Computed values

MoBr6 [R-3] by HSE06 hybrid DFT → computed band gap 0.8 eV
ordered Zr0.5Ti0.5O2 [P2_12_12, no. 18] by HSE06 hybrid DFT → computed band gap 4.3 eV; vs lab value: Zr0.5Ti0.5O2 (alloy, Pbcn): band gap 3.65 eV (diffuse reflectance at room temperature)
Ba7Cl4CoO21V6 [Cmcm, no. 63] by HSE06 hybrid DFT → computed band gap 3.9 eV
monoclinic FOSc by r2SCAN meta-GGA → computed band gap 5.0 eV
LiTlNiF6 [P42nm] by HSE06 hybrid DFT → computed band gap 3.8 eV
PSiW2 [P4mm, no. 99] by r2SCAN meta-GGA → computed band gap 0.0 eV
Cl4TlV [I4_1/amd, no. 141] by HSE06 hybrid DFT → computed band gap 3.2 eV
Co3Mg2O8 [P-1, no. 2] by HSE06 hybrid DFT → computed band gap 2.5 eV